Compound; Space group; Case; Method; Remark; Result; experiment
Sc2Ga2SiO8; C2/m; -; PBEsol; -; "ρ_calc 4.266 g/cc; avg. NN distance r_NN 1.844 Å; a 12.73 Å; b-axis lattice constant 3.040 Å; unit cell dimension c 9.544 Å; lattice angle β of the conventional cell 125.7 °"; -
CrHgLi2F7; Ima2; -; PBE+U; -; formation energy from the elements -2.7 eV per atom; -
Ga5Al3P4As4; Cm; -; SevenNet-l3i5+D3(BJ) (machine-learned potential); -; min. optical phonon freq. at Γ (imag. as negative) 59.75 cm⁻¹; -
Al3NiCo; R3m; (0001) in-plane biaxial strain of -3%; PBEsol; -; lattice strain Δd/d_0 of the (0001) planes 3.323 %; -
wurtzite HgTe; P63mc; -; SevenNet-l3i5 (machine-learned potential); -; "elastic stiffness c44 10.22 GPa; ν_H 0.346; polycrystalline longitudinal elastic wave velocity v_l 2.569 km/s; transverse acoustic velocity v_T in polycrystalline form 1.245 km/s; Debye temperature (elastic) 125.0 K"; "HgTe (F-43m): Poisson's ratio 0.35 (290 K, Hill average from single-crystal stiffnesses), longitudinal speed of sound 2.76 km/s (298 K); HgTe (zincblende, F-43m): Debye temperature 148 K (calorimetric, low-temperature limit)"
FeCo; P-3m1; -; MACE-MPA-0 (machine-learned potential); -; volume per atom 12 Å³ per atom; FeCo (Pm-3m): volume 11.66 Å³/atom (diffraction)
fluorite-type SnO2; Fm-3m; -; RPBE; doubtful; DOS within ~0.2 eV of E_F 0.019 states/eV per atom; -
AsFeO3; R3m; +6.75% shear, axes [1-100] and [0001]; PBE; doubtful; average electron effective mass 4.42 m0; -